Calculated properties

According to r2SCAN meta-GGA, Fe3N (space group C2221) has a largest atomic moment of 2.55 μB, a magnetisation of 0.00 T, a size of the spin polarisation at Fermi level of 0.00 % and a lead of parallel spins over the best other order of -31 meV per magnetic atom. When Fe3N (P6322) is measured, the ordered moment is 2 μB (powder, for Fe, SQUID magnetometry). When Fe3N (ε, P6322) is measured, the saturation magnetisation is 1.407 T (298 K).
At the G0W0 from r2SCAN level, BaTeO3 (space group P21/m) shows a computed excess of the least direct gap over the band gap by G0W0, before the exciton of 0.04 eV.
According to r2SCAN meta-GGA, Zr8Ge7WO32 (space group I-4) has a volume of 10.6 Å³ per atom.
At the DFT-LDA level, rock-salt ZrC shows a bulk modulus of 248 GPa. Experimentally, ZrC (Fm-3m) has a bulk modulus of 227.9 GPa (NaCl type).
According to r2SCAN meta-GGA, Ti5HfN4(1 0 0) (space group C2/m) has an adsorption energy of Cl by r2SCAN of -2.642 eV.
At the r2SCAN meta-GGA level, KSbP2S6 (space group P2_1) shows a volume of 25.7 Å³ per atom. Experiment gives KSbP2S6 (P21) a volume of 24.63 Å³/atom (293 K, diffraction).
At the r2SCAN meta-GGA level, theta-Ni2Si (space group P63/mmc) shows a share of the equilibrium shape on {0001} of 4.6 %.
According to r2SCAN+rVV10, Ga2Se5 (space group C2) has a density of 5.03 g/cm³, an energy above competing phases of 29 meV/atom and a cohesive energy of 3.26 eV/atom.
According to r2SCAN meta-GGA, BiPbPd6 (space group P4/mmm) (species: O2) has an energy given off on taking up O2 of 3.42 eV per molecule and a mass that the first step takes up as O2 of 0.7 %.
According to r2SCAN meta-GGA, Cu2KS3 (space group Cmcm) has a bulk modulus of 33 GPa.
According to r2SCAN meta-GGA, PtSr3P4 (space group Immm) has a density of 4.95 g/cm³, a cohesive energy of 4.19 eV/atom and a states at Fermi level of 0.18 per eV per atom.
At the r2SCAN meta-GGA level, interstitial H in SnGe7 (space group P-43m) shows a binding energy of one added H atom of -1.43 eV, a volume that one added H atom takes up of 16.7 Å³ and a change of the cell's net moment with one H atom added of 0.00 μB.
According to r2SCAN meta-GGA, Co2TiB4 (space group Immm) has a magnetic moment of 0.00 μB per atom.
According to a learned potential (on structures that it relaxed and DFT didn't), CrTlF4 (space group C2/c) (ion: F, by: vacancy, directions: 1) has a migration barrier for F by vacancies along the easiest path, by a learned potential of 0.327 eV.
According to r2SCAN meta-GGA, NiSbTe (space group P2_13) (remark: with spin-orbit coupling) has an energy above competing phases of 41 meV/atom.
According to r2SCAN meta-GGA, Cu3PdLa2 (space group Fmmm) has a formation energy of -0.39 eV per atom.